According to r2SCAN meta-GGA, monoclinic K₂Sb₄S₇ (C2/c, no. 15) has a rigidity modulus of 10 GPa and an elastic modulus (E) of 25 GPa.

According to r2SCAN+U+rVV10, monoclinic VZr₄O₈ (C2, no. 5) has a bulk modulus B_0 of 118 GPa.

According to r2SCAN meta-GGA, Ba3InO (Pm-3m) has a rigidity modulus of 17 GPa and an elastic modulus (E) of 43 GPa.

According to the study of adsorption in HSE06 (starting from r2SCAN's structures), the (013) surface of TiPt2 (Immm) has a HSE06 adsorption energy of O of -1.669 eV.

According to HSE06 with spin-orbit coupling where it matters, averaged at 300 K, over all directions, tetragonal SnGa₂MgN₄ (I4̄2m, no. 121) has a ⟨m_h*⟩ (HSE06) of 1.11 m₀.

According to r2SCAN meta-GGA, a (101)-oriented surface of monoclinic Zr₅BN₄ (C2/m, no. 12) has a surface energy σ of 1.62 J m-2.

According to r2SCAN+rVV10, tetragonal Sr₈As₅Te (I4̄, no. 82) has a ΔH_f of -1.45 eV per atom.

At the DD-r2SCANH with spin-orbit coupling level, tetragonal SnSr₂O₄ (P4₂/ncm, no. 138) shows a difference between the lowest direct and fundamental band gaps (E_dir − E_g) in DD-r2SCANH of 0.00 eV.

According to r2SCAN meta-GGA, the (10-1) surface of Sr3Ga2O6 (P21) has a surface energy σ of 0.87 J m-2.

At the r2SCAN meta-GGA level, the Liᵢ defect in orthorhombic AlGd₃O₆ (Cmc2₁, no. 36) shows a binding energy of a single interstitial Li atom of -1.67 eV, a voltage for inserting one lithium atom of -1.67 V, an excess volume of the cell with one added Li atom over the pristine cell of 6.8 Å3 and a total magnetic moment of the cell with one extra Li atom relative to the pristine cell of 1 Bohr magnetons.

According to HSE06 hybrid DFT, monoclinic BiLaBa₂O₆ (C2/m, no. 12) has a calculated smallest direct gap of 3.79 eV. In the lab, it shows a band gap of 1.6 eV (optical absorption).

According to derived from a search for surface states (r2SCAN), rhombohedral CaGeB₂O₆ (R3̄, no. 148) has a surface band gap as a percentage of the bulk gap at the semi-local level of 80 %.

At the HSEsol level, La3GaSe6 (Cmc21) shows a ΔH_f of -1.90 eV per atom.

According to r2SCAN+rVV10, orthorhombic AlZr₄N₂ (Cmcm, no. 63) has a density of 6.33 g/cc, a ΔE vs. competing phases of 54 meV atom⁻¹, an E_coh per atom of 6.65 eV per atom and a density of states at the Fermi level of 0.37 per eV per atom.

At the r2SCAN meta-GGA level, trigonal Sn₃Zn₂CuMg₃ (P3m1, no. 156) shows a bulk modulus B_0 of 62 GPa.

According to HSE06 hybrid DFT, imiterite HgAg₂S₂ has a calculated smallest direct gap of 1.44 eV.

At the RPBE level, a (103)-oriented surface of tetragonal Cu₆ZrSi₂ (P4/mmm, no. 123) shows an electron work function of 4.14 eV.

At the r2SCAN meta-GGA level, tetragonal Sn₇CuBa₂₄O₄₀ (I4̄, no. 82) shows a density of 5.92 g/cc, a ΔE vs. competing phases of 94 meV atom⁻¹, an E_coh per atom of 5.12 eV per atom and a density of states at the Fermi level of 0.21 per eV per atom.

According to r2SCAN+rVV10, β-As₂Te₃ (R3̄m, no. 166) has a calculated smallest direct gap of 0.34 eV. In experiments on As2Te3 (monoclinic, C2/m), the band gap is 1.0 eV (0 K).

According to r2SCANh, cubic NiMg₁₅S₁₆ (Im3̄m, no. 229) has a ΔH_f of -1.63 eV per atom.

At the r2SCAN+rVV10 level, rhombohedral GeTe shows a ΔH_f of -0.04 eV per atom. As measured, GeTe (R3m) has a formation enthalpy of -7.8 kcal/mol (298 K).

At the r2SCAN, against HSE06's band edges level, the Sc_Ge defect in tetragonal Ag₆GeO₈S (I4₁/amd, no. 141) shows an acceptor level above the VBM of 0.26 eV, a deepest defect level measured from the nearest band edge of 0.26 eV, a peak emission energy E_em of the defect of 0.31 eV and a classical energy barrier to non-radiative capture at the defect of 0.11 eV.

According to r2SCAN meta-GGA, RbMnGaF6 (P312) (remark: the magnetic order is undecided) has a maximum on-site magnetic moment of 4.25 Bohr magnetons, a spontaneous magnetization of 0.38 T and a ferromagnetic stabilization energy relative to the lowest competing magnetic order of 0.0 meV per magnetic atom.

According to r2SCAN meta-GGA, cubic BiPtTi₆ (Pm3̄, no. 200) has a rigidity modulus of 71 GPa and an elastic modulus (E) of 182 GPa.